- barium carbonate (BaCO₃) (space group No. 44): HSE06 calculated largest energy gap near the Fermi level 6.029 eV, calculated energy of the lowest unoccupied state relative to the highest occupied state 6.029 eV
- SnGe₂SiO₈ (space group No. 65), point defect V(O)× (next to 2 Ge and 1 Sn), cell size N_atoms = 24: rSCAN calculated largest energy gap near the Fermi level 2.533 eV, calculated energy of the lowest unoccupied state relative to the highest occupied state 2.533 eV
- ScBiO₃ (space group No. 2), point defect V(O)× (next to 1 Bi and 1 Sc), cell size N_atoms = 30: HSE06 calculated largest energy gap near the Fermi level 1.807 eV, calculated energy of the lowest unoccupied state relative to the highest occupied state 1.807 eV
- BaIn₂O₄ (space group No. 11): r²SCAN+SOC calculated largest energy gap near the Fermi level 2.800 eV, calculated energy of the lowest unoccupied state relative to the highest occupied state 2.800 eV; vs lab value: BaIn2O4 (monoclinic, P21/c): band gap 2.8 eV (powder, diffuse reflectance)